Computed values

rock-salt SnSe (Fm-3m), +1.5% biaxial strain in the (001) plane / rev-vdW-DF2 / ρ 5.837 g/cc / mean nearest-neighbor separation 3.006 Å / shortest Sn–neighbor distance in the first coordination shell 3.006 Å / longest Sn bond length in the first coordination shell 3.058 Å / strain component in the direction normal to (001) -0.217 % [experiment: unstrained SnSe (orthorhombic distorted rock salt, Pnma): density = 6.18 g/cm³ (300 K)]
Sr2HfSnO6 (P4/mbm, no. 127) / PBEsol / ρ 7.050 g/cc / mean nearest-neighbor separation 2.163 Å / unit-cell edge length a 5.709 Å / c-axis length 8.217 Å
B2 TiRu (Pm-3m) / PBE / ρ 8.463 g/cc / mean nearest-neighbor separation 2.668 Å / unit-cell edge length a 3.080 Å / average distance from the Ru site to its 8 nearest neighbors 2.668 Å [experiment: a = 3.06 Å (CsCl type)]
Pb3SnTi2O9 (Cmmm, no. 65) / r2SCAN / ρ 8.563 g/cc / mean nearest-neighbor separation 2.096 Å / unit-cell edge length a 5.636 Å / b-axis length 16.89 Å / c-axis length 3.992 Å / average distance from the Sn site to its 6 nearest neighbors 2.036 Å
Ba3Bi2O6 (I4/mmm, no. 139) / PBEsol / ρ 7.375 g/cc / mean nearest-neighbor separation 2.306 Å / unit-cell edge length a 4.550 Å / average distance from the Bi site to its 5 nearest neighbors 2.240 Å
ilmenite-type AgSbO3 / PBE / ρ 6.380 g/cc / mean nearest-neighbor separation 2.100 Å / unit-cell edge length a 5.423 Å / c-axis length 17.02 Å / average distance from the Ag site to its 3 nearest neighbors 2.405 Å [experiment: a = 5.323, c = 16.698 Å (ilmenite, powder)]
Os2Al3 (I4/mmm, no. 139) / PBE / ρ 10.98 g/cc / mean nearest-neighbor separation 2.580 Å / unit-cell edge length a 3.129 Å / c-axis length 14.26 Å / average distance from the Os site to its 14 nearest neighbors 2.809 Å [experiment: a = 3.106, c = 14.184 Å]
NbRu2Ti (Fm-3m, no. 225) / PBE / ρ 9.299 g/cc / mean nearest-neighbor separation 2.709 Å / unit-cell edge length a 6.257 Å / average distance from the Ti site to its 8 nearest neighbors 2.709 Å
NiPt6Ga (P4/mmm) / PBEsol / ρ 18.80 g/cc / mean nearest-neighbor separation 2.714 Å / unit-cell edge length a 3.859 Å / c-axis length 7.705 Å / average distance from the Ga site to its 12 nearest neighbors 2.739 Å
HfZr2TaS8 (P2/m, no. 10) / PBE+D3(BJ) / ρ 5.328 g/cc / mean nearest-neighbor separation 2.517 Å / unit-cell edge length a 6.138 Å / b-axis length 3.534 Å / c-axis length 11.47 Å / interaxial angle β in the conventional cell 90.10 °
cubic double perovskite MgSr2TeO6 (Fm-3m) / r2SCAN / ρ 5.653 g/cc / mean nearest-neighbor separation 2.104 Å / unit-cell edge length a 7.922 Å / average distance from the Sr site to its 12 nearest neighbors 2.802 Å
chromite (FeCr2O4), +1% equibiaxial strain in (001) / PBEsol / ρ 5.214 g/cc / mean nearest-neighbor separation 1.961 Å / shortest Fe–neighbor distance in the first coordination shell 1.954 Å / longest Fe bond length in the first coordination shell 1.954 Å / strain component in the direction normal to (001) -1.161 % [experiment: unstrained FeCr2O4 (spinel, Fd-3m): density = 4.97 g/cm³]
Al4NSb3 (Amm2) / LDA / ρ 4.460 g/cc / mean nearest-neighbor separation 2.269 Å / unit-cell edge length a 3.969 Å / b-axis length 8.246 Å / c-axis length 11.09 Å
Mg2Ni (C2/m, no. 12), at a pressure of 20 GPa / PBE / ρ 3.889 g/cc / mean nearest-neighbor separation 2.458 Å / min. NN distance for Ni 2.458 Å [experiment: Mg2Ni (Mg2Ni type, P6222) at ambient pressure: density = 3.46 g/cm³]
CaFCl (P4/nmm, no. 129) / LDA / ρ 3.298 g/cc / mean nearest-neighbor separation 2.495 Å / unit-cell edge length a 3.788 Å / c-axis length 6.634 Å / average distance from the Ca site to its 4 nearest neighbors 2.301 Å [experiment: a = 3.9 Å (PbFCl type)]
IrCo3Si4 (Pm) / PBE / ρ 8.096 g/cc / mean nearest-neighbor separation 2.304 Å / unit-cell edge length a 5.391 Å / b-axis length 2.992 Å / c-axis length 6.121 Å / interaxial angle β in the conventional cell 90.55 °
TiSTe (P-3m1) / PBE+D3(BJ) / ρ 5.166 g/cc / mean nearest-neighbor separation 2.533 Å / unit-cell edge length a 3.481 Å / c-axis length 12.71 Å / average distance from the Ti site to its 6 nearest neighbors 2.603 Å
B2 RuAl / LDA / ρ 8.216 g/cc / mean nearest-neighbor separation 2.562 Å / unit-cell edge length a 2.958 Å / average distance from the Al site to its 8 nearest neighbors 2.562 Å [experiment: density = 7.95 g/cm³ (B2), a = 2.992 Å (quoted from Fleischer et al.)]
MgCaO2 (P3m1, no. 156) / PBEsol / ρ 2.739 g/cc / mean nearest-neighbor separation 2.044 Å / unit-cell edge length a 3.524 Å / c-axis length 21.73 Å / average distance from the Ca site to its 4 nearest neighbors 2.190 Å
Hg2PF (R3m), at 3 GPa / PBEsol / ρ 10.33 g/cc / mean nearest-neighbor separation 2.477 Å / shortest P–neighbor distance in the first coordination shell 2.456 Å / longest P bond length in the first coordination shell 2.514 Å / change in cell volume -21.55 %
Pb3VMnO8 (R3m) / PBEsol / ρ 7.748 g/cc / mean nearest-neighbor separation 1.871 Å / unit-cell edge length a 5.623 Å / c-axis length 20.09 Å / mean distance between the Pb site and its first-shell neighbors 2.716 Å
Hf2GeO6 (Immm, no. 71) / PBE / ρ 9.273 g/cc / mean nearest-neighbor separation 2.138 Å / unit-cell edge length a 3.521 Å / b-axis length 5.012 Å / c-axis length 10.67 Å / average distance from the Ge site to its 8 nearest neighbors 2.128 Å
SrVPb2 (I4/mmm, no. 139) / PBEsol / ρ 8.215 g/cc / mean nearest-neighbor separation 2.981 Å / unit-cell edge length a 4.362 Å / c-axis length 23.50 Å / mean distance between the Pb site and its first-shell neighbors 3.146 Å
ordered AsSbS1.5Te1.5 (Cm, no. 8) / PBEsol / ρ 5.571 g/cc / mean nearest-neighbor separation 2.626 Å / unit-cell edge length a 19.42 Å / b-axis length 3.951 Å / c-axis length 6.839 Å / interaxial angle β in the conventional cell 97.61 °
ZnPtP2 (R3m) / PBEsol / ρ 7.057 g/cc / mean nearest-neighbor separation 2.292 Å / unit-cell edge length a 3.844 Å / c-axis length 17.79 Å / average distance from the Pt site to its 4 nearest neighbors 2.290 Å
ordered Al0.25Ga0.75N (Pm, no. 6) / PBE / ρ 5.285 g/cc / mean nearest-neighbor separation 1.934 Å / unit-cell edge length a 5.194 Å / b-axis length 3.195 Å / c-axis length 5.532 Å / interaxial angle β in the conventional cell 90.04 °
CsMgBr3 (P63/mmc, no. 194) / PBEsol / ρ 4.125 g/cc / mean nearest-neighbor separation 2.885 Å / unit-cell edge length a 7.551 Å / c-axis length 6.471 Å / average distance from the Mg site to its 6 nearest neighbors 2.662 Å
Au3Zn3SnGe (Pm, no. 6) / PBEsol / ρ 11.50 g/cc / mean nearest-neighbor separation 2.638 Å / unit-cell edge length a 5.305 Å / b-axis length 4.288 Å / c-axis length 6.506 Å / interaxial angle β in the conventional cell 107.3 °
zinc-blende BP, -1.5% equibiaxial strain in (001) / PBEsol / ρ 3.074 g/cc / mean nearest-neighbor separation 1.943 Å / shortest B–neighbor distance in the first coordination shell 1.943 Å / longest B bond length in the first coordination shell 1.943 Å / strain component in the direction normal to (001) 0.699 % [experiment: unstrained BP (F-43m): density = 2.9 g/cm³]
TaW2ZrS8 (Pmm2) / PBE+D3(BJ) / ρ 6.637 g/cc / mean nearest-neighbor separation 2.434 Å / unit-cell edge length a 3.265 Å / b-axis length 12.00 Å / c-axis length 5.722 Å / average distance from the Zr site to its 6 nearest neighbors 2.528 Å
InSc2AlN4 (P2/m) / PBE / ρ 5.332 g/cc / mean nearest-neighbor separation 2.196 Å / unit-cell edge length a 5.405 Å / b-axis length 3.188 Å / c-axis length 5.519 Å / interaxial angle β in the conventional cell 109.5 °
Tl2PbSe3 (C2/m, no. 12) / PBEsol / ρ 8.766 g/cc / mean nearest-neighbor separation 2.938 Å / unit-cell edge length a 13.44 Å / b-axis length 5.877 Å / c-axis length 8.663 Å / interaxial angle β in the conventional cell 109.2 °